{"formula": "NbAs₂", "sg": "C2/m", "xc": "GGA-PBEsol", "unit cell dimension a [angstrom]": 9.338, "length of lattice vector b [angstrom]": 3.362, "lattice parameter c [angstrom]": 7.773, "ρ [g/cm3]": 7.584, "avg. NN distance r_NN [angstrom]": 2.598, "lattice angle β of the conventional cell [degrees]": 119.4, "measured": "a = 9.402, b = 3.395, c = 7.821 Å (powder X-ray diffraction, on the paper's own axes), density 7.41 g/cm³ (monoclinic)"}